GdSb12As11Te36 (space group Cm, No. 8) | r2SCAN+rVV10 | average volume per atom: 31.5 A^3/atom
δ-AlLiO2 | r²SCAN | average volume per atom: 7.8 A^3/atom; vs lab value: AlLiO2 (P41212): volume = 10.43 Å³/atom (345 K, diffraction)
Sn5Co8Mn3Ba (space group P4/mmm, No. 123) | r²SCAN | average volume per atom: 16.2 A^3/atom
SbPS3 (space group P21/c) | r2SCAN+rVV10 | average volume per atom: 24.5 A^3/atom
ThCN (space group C2/m, No. 12) | r²SCAN | average volume per atom: 17.1 A^3/atom
Sc2TeSe2 (space group R-3m, No. 166) | HSE06+D3 | average volume per atom: 24.8 A^3/atom
Os8Ti5Ge3 (space group Pm-3m, No. 221) | r²SCAN | average volume per atom: 14.2 A^3/atom
calcite-type BaCO3 | r2SCAN+rVV10 | average volume per atom: 16.8 A^3/atom; vs lab value: BaCO3 (Pnma): volume = 15.23 Å³/atom (298 K, diffraction)